Calculations on Co6NiTa2Ti2 (P3m1) with r2SCAN+rVV10 yield an atomic volume of 12.6 Å³ per atom.
Calculations on In2GaTe2S (P4mm) (at 2 GPa) with LDA yield an atomic volume of 25.3 Å³ per atom.
With r2SCAN+rVV10, we obtain for Ru4CuNi (P3m1) an atomic volume of 12.8 Å³ per atom.
Calculations on Hf4PbC2Se (P-6m2) with HSE06 yield an atomic volume of 16.9 Å³ per atom.
Calculations on AgGaS2 (P3m1) (-3% uniaxial strain along [11-20]) with HSE06 yield an atomic volume of 19.7 Å³ per atom. When unstrained AgGaS2 (I-42d) is measured, the volume is 21.15 Å³/atom (diffraction).
With HSE06, we obtain for chalcopyrite zinc silicon arsenide (I-42d) (-3.6% isotropic strain within the (110) plane) an atomic volume of 20.5 Å³ per atom.
Calculations on tungsten digermanide (I4/mmm) with MACE-MPA-0 (machine-learned potential) yield an atomic volume of 15.5 Å³ per atom.
With SCAN+rVV10, we obtain for C2N2Se (Cmce) (at 6 GPa) an atomic volume of 15.5 Å³ per atom. In the lab, C2N2Se (Pbca) at ambient pressure shows a volume of 20.38 Å³/atom (diffraction).
With LDA, we obtain for ZnAt2 (I-42d) (remark: doubtful: it relaxed to a cell whose proportions differ from the given one's by over 8%) an atomic volume of 37.4 Å³ per atom.
Calculations on BaSr2Ti3O9 (P-3m1) (+1.6% uniaxial strain along [11-20]) with PBEsol yield an atomic volume of 12.2 Å³ per atom.
Calculations on MgZn3Se4 (Cm) (Cm ordering, 46% unlike pairs) with r2SCAN yield an atomic volume of 23.6 Å³ per atom.
Calculations on KUCuTe3 (Cmcm) with PBEsol yield an atomic volume of 30.5 Å³ per atom.
With PET-MAD-S 1.6+D3(BJ) (machine-learned potential), we obtain for BaBiBS4 (C2/m) an atomic volume of 24.8 Å³ per atom. In experiments on it, the volume is 24.76 Å³/atom (293 K, diffraction).
Calculations on SrYAuS3 (P21/m) with MACE-MPA-0+D3(BJ) (machine-learned potential) yield an atomic volume of 22.8 Å³ per atom.
Calculations on ZnGaAlS4 (I-4) with PBEsol yield an atomic volume of 20.4 Å³ per atom.
With BLYP, we obtain for In3Ga3P2As4 (P3m1) an atomic volume of 27.6 Å³ per atom.
Calculations on TaSn2S4Se2 (C2/m) with r2SCAN+rVV10 yield an atomic volume of 23.5 Å³ per atom.
Calculations on Pb4SnS3Se2 (I4/mmm) (at 4 GPa) with r2SCAN yield an atomic volume of 25.8 Å³ per atom.
With r2SCAN+rVV10, we obtain for MnAl6 (Cmcm) (-2.4% uniaxial strain parallel to [010]) an atomic volume of 14.7 Å³ per atom.
With MACE-MPA-0 (machine-learned potential), we obtain for PbAu2SiSe4 (I222) an atomic volume of 29.5 Å³ per atom.
Calculations on InLu5N6 (C2/m) with PBEsol yield an atomic volume of 13.0 Å³ per atom.
With PBEsol, we obtain for Ta2HfGe3C6 (P3m1) an atomic volume of 13.3 Å³ per atom.
With CAM-B3LYP+SOC, we obtain for NaLuTe2 (R-3m) an atomic volume of 31.2 Å³ per atom.
With PET-OMAD-S+D3(BJ) (machine-learned potential), we obtain for selenium dioxide (Pmc21) (at 4 GPa) an atomic volume of 12.1 Å³ per atom. Experimentally, SeO2 (P42/mbc) at ambient pressure has a volume of 14.75 Å³/atom (286 K, diffraction).
Calculations on C3Cl6 (P-1) with PET-OMAD-S+D3(BJ) (machine-learned potential) yield an atomic volume of 20.9 Å³ per atom.
With PET-MAD-S 1.6 (machine-learned potential), we obtain for VZr5C6 (C2/m) an atomic volume of 12.4 Å³ per atom.
Calculations on C6H8N2O2Se (P21/c) with rVV10 yield an atomic volume of 9.9 Å³ per atom.
Calculations on BaPd2Sb2 (I4/mmm) (+1.2% uniaxial strain parallel to [100]) with PET-MAD-S 1.6 (machine-learned potential) yield an atomic volume of 25.0 Å³ per atom.
Calculations on Ni3Ir4 (I4/mmm) with MACE-MPA-0 (machine-learned potential) yield an atomic volume of 13.2 Å³ per atom.
With r2SCAN, we obtain for Zr3Pd2Ni2P4 (Pm) an atomic volume of 15.8 Å³ per atom.
Calculations on HfZr7Si8 (Cm) with r2SCAN yield an atomic volume of 17.6 Å³ per atom.
With PBEsol, we obtain for La4SnPbO10 (P2/m) (+1.5% uniaxial strain parallel to [010]) an atomic volume of 13.7 Å³ per atom.